Simulation summary

[PBEsol] cubic double perovskite Sr2CdWO6 (Fm-3m): formation energy = -2.38 eV per atom
[PBE] cubic Laves phase NaAu₂: average volume per atom = 20.8 Å3/atom; vs experimental value: volume = 20.16 Å³/atom (diffraction)
[r2SCAN] ordered Hf₁.₅Zr₀.₅NbN₃ (P3̄m1): average volume per atom = 11.4 Å3/atom
[PBEsol] CoPtCu2 (Pmmm), on the lattice of CoPtNi2: theoretical electronic band gap = 0.00 eV
[mBJ] InAgCs₂Cl₆ double perovskite, +1% [111] uniaxial strain: theoretical direct gap Eg,dir = 2.277 eV
[PBEsol] Ni₂FeMn (Cmmm), biaxially strained by +2.4% in the (100) plane: magnetic moment = 0.00 μ_B/atom
[LDA] AlCoRuNb (P4mm): theoretical electronic band gap = 0.00 eV
[r2SCAN] EuMg2Bi2 (P-3m1), +2.4% biaxial strain in the (0001) plane, other dimensions held: magnetic moment = 1.40 μ_B/atom; vs experimental value: unstrained EuMg2Bi2 (trigonal CaAl2Si2-type, P-3m1): saturation moment per atom = 1.36 μB (single crystal, 2 K, SQUID magnetometry)
[r²SCAN0] Ti₂AlKO₆ (Amm2): theoretical direct gap Eg,dir = 5.926 eV
[PBEsol] RuNi (Pm3̄m), external pressure of 1.5 GPa: unit-cell parameter a = 2.874 angstrom, D_calc = 11.17 g/cm³, average nearest-neighbour interatomic distance = 2.489 angstrom, ⟨d⟩ from the Ru site to its 8 NNs = 2.489 angstrom
[PBEsol+U] RuVO₄ (Cmmm), biaxially strained by +2% in the (001) plane: density of states N(E) averaged over approximately EF ± 0.2 eV = 0.557 states/eV per atom
[r2SCAN] GeSe, free-standing 2D crystal, both in-plane lattice constants changed by +1.5%: conduction band minimum below the vacuum level = 3.33 eV